Compound; Space group; Method; Remark; Highest phonon wavenumber at q = 0 (without LO–TO splitting) [cm⁻¹]; observed
orthorhombic TaSbO4; Pnna; r2SCAN meta-GGA; "has imaginary modes; without LO-TO splitting"; 939; -
tetragonal Zn2GeSe4; I-4; r2SCAN meta-GGA; without LO-TO splitting; 285; -
monoclinic ZnFeSi2O6; C2/c; r2SCAN+U; without LO-TO splitting; 1066; -
tetragonal Ba2MoO5; I4mm; r2SCAN meta-GGA; without LO-TO splitting; 895; -
Gd4Al4O11; Pm; r2SCAN meta-GGA; without LO-TO splitting; 739; -
Ca3Sc2Si3O12; Ia-3d; r2SCAN meta-GGA; without LO-TO splitting; 994; -
cubic CuNbF6; Fm-3m; r2SCAN meta-GGA; "has imaginary modes; without LO-TO splitting"; 636; -
monoclinic BaSrSiSe4; P21/m; r2SCAN+rVV10; "has imaginary modes; without LO-TO splitting"; 442; -
SrCl2·2H2O; C2/c; r2SCAN+rVV10; without LO-TO splitting; 3565; -
orthorhombic KBaPSe4; Pnma; r2SCAN+rVV10; without LO-TO splitting; 458; -
hexagonal CsGa3(SeO3)2F6; P63mc; r2SCAN meta-GGA; without LO-TO splitting; 886; -
monoclinic Na3BN2; P21/c; r2SCAN meta-GGA; without LO-TO splitting; 1681; -
Sr2Ge3O8; C2/m; r2SCAN meta-GGA; without LO-TO splitting; 711; -
antiperovskite Fe4N; -; r2SCAN meta-GGA; without LO-TO splitting; 708; -
hexagonal YNiP; P63/mmc; r2SCAN meta-GGA; without LO-TO splitting; 353; -
orthorhombic C5H9LuN2O8; C2221; r2SCAN+rVV10; without LO-TO splitting; 3456; -
AlSiO3; P-31m; r2SCAN meta-GGA; without LO-TO splitting; 936; -
monoclinic TlBa2(OH)7; C2/c; r2SCAN meta-GGA; without LO-TO splitting; 3777; -
tetragonal Ag4SnF10; I4/m; r2SCAN meta-GGA; "has imaginary modes; without LO-TO splitting"; 496; -
orthorhombic MgHf2O5; Cmcm; r2SCAN meta-GGA; without LO-TO splitting; 746; -
hexagonal Nd3AgSiS7; P63; r2SCAN meta-GGA; without LO-TO splitting; 552; -
cubic Rb2KRhF6; Fm-3m; r2SCAN meta-GGA; "has imaginary modes; without LO-TO splitting"; 560; -
La2MgRhO6; P-1; r2SCAN meta-GGA; "has imaginary modes; without LO-TO splitting"; 696; -
rhombohedral Ni3Se2; R32; r2SCAN meta-GGA; without LO-TO splitting; 274; -
rhombohedral Ba3AgSbO6; R-3c; r2SCAN meta-GGA; without LO-TO splitting; 605; -
antiperovskite Mn3SnN; -; r2SCAN meta-GGA; without LO-TO splitting; 508; -
monoclinic Mg(ClO4)2·2H2O; C2/m; r2SCAN+rVV10; "has imaginary modes; without LO-TO splitting"; 3798; -
tetragonal La2O2Te; I4/mmm; r2SCAN meta-GGA; without LO-TO splitting; 416; -
tetragonal Ru4Al3B2; P4/mmm; r2SCAN meta-GGA; without LO-TO splitting; 643; -
B1 InN; -; r2SCAN meta-GGA; without LO-TO splitting; 283; InN (F-43m): highest zone-centre phonon = 457 cm⁻¹ (film, Raman scattering)
monoclinic Sm2OS2; P21/c; r2SCAN meta-GGA; without LO-TO splitting; 505; -
BaHfSe3; P-1; r2SCAN+rVV10; without LO-TO splitting; 236; -